NiAs-type SnCu (space group P6₃/mmc), (0001) in-plane biaxial strain of -1.2% by GGA-PBEsol → resistivity–mean free path product in the basal plane 8.373 10⁻¹⁶ Ω m², c-axis resistivity scaling figure of merit (ρ_0λ) 10.42 10⁻¹⁶ Ω m², E(ε) − E(0) 3.386 meV/atom, ⟨σ_∥⟩ (tension positive) -2.372 GPa
TaTiNbN₃ (space group I4mm) by GGA-PBEsol → resistivity–mean free path product in the basal plane 4.655 10⁻¹⁶ Ω m², c-axis resistivity scaling figure of merit (ρ_0λ) 6.433 10⁻¹⁶ Ω m², ν_H 0.277, isotropic aggregate V_P 7.504 km/s, aggregate shear-wave velocity V_S 4.168 km/s, elastic-constant Debye temperature T_D 638.7 K [measured: TaTiNbN3 (alloy, Fm-3m): Debye temperature = 673 K (calorimetric, T^3 term of low-temperature heat capacity)]